Calculations on neighborite (NaMgF3) with r2SCAN+D3 yield an a-axis lattice constant of 5.462 Å, a b-axis length of 7.584 Å and a c of 5.289 Å. In experiments on it, a = 5.484, b = 7.651, c = 5.345 Å (200 K, diffraction, on the paper's own axes).

Calculations on cerussite (PbCO3) with HSE06+D3 (remark: D3 may have made this false) yield an a-axis lattice constant of 6.093 Å, a b-axis length of 5.171 Å and a c of 8.506 Å. When it is measured, a = 6.141, b = 5.179, c = 8.492 Å (diffraction, on the paper's own axes).

Calculations on CsB3O5 (P2_12_12_1, No. 19) with HSEsol yield an a-axis lattice constant of 5.847 Å, a b-axis length of 8.375 Å and a c of 9.868 Å. In experiments on CsB3O5 (P212121), a = 6.18, b = 8.48, c = 9.17 Å (diffraction, on the paper's own axes).

With revPBE+D3, we obtain for rhombohedral KIO3 (R3m) an a-axis lattice constant of 6.265 Å and a c of 8.001 Å.

With rVV10, we obtain for NaNO2 (Imm2) an a-axis lattice constant of 3.492 Å, a b-axis length of 5.412 Å and a c of 5.516 Å. Experimentally, NaNO2 (Imm2) has a = 3.518, b = 5.382, c = 5.535 Å (120 K, on the paper's own axes).

With vdW-DF3-opt2, we obtain for Be4B (P4/nmm, No. 129) an a-axis lattice constant of 3.335 Å and a c of 6.988 Å. Experiment gives it a = 3.369, c = 7.05 Å (diffraction).

With revPBE, we obtain for shcherbinaite (V2O5) (remark: it relaxed far from the starting structure) an a-axis lattice constant of 3.602 Å, a b-axis length of 11.414 Å and a c of 6.743 Å. Measurements on it find a = 11.51, c = 4.37 Å (single crystal, on the paper's own axes).

Calculations on K2CuGa3Se6 (C2/c, No. 15) with rVV10 yield an a-axis lattice constant of 11.190 Å, a b-axis length of 11.210 Å, a c of 20.904 Å and a lattice parameter β of 97.74 °.

With optB86b-vdW, we obtain for AuCl3 (P2_1/c, No. 14) an a-axis lattice constant of 6.454 Å, a b-axis length of 11.011 Å, a c of 6.410 Å and a lattice parameter β of 113.53 °. Experimentally, it has a = 6.57, b = 11.04, c = 6.44 Å (X-ray cell quoted from Acta Cryst. 11, on the paper's own axes).

Calculations on inverse spinel MgFe2O4 (Imma, No. 74) with vdW-DF2 yield an a-axis lattice constant of 6.015 Å, a b-axis length of 6.075 Å and a c of 8.458 Å.

Calculations on B6O (R-3m, No. 166) with r2SCAN+rVV10 yield an a-axis lattice constant of 5.368 Å and a c of 12.263 Å. In the lab, it shows a = 5.386, c = 12.319 Å (diffraction).

With r2SCAN+rVV10, we obtain for Na7Co2O6 (C2/c, No. 15) an a-axis lattice constant of 14.480 Å, a b-axis length of 5.681 Å, a c of 10.459 Å and a lattice parameter β of 105.45 °.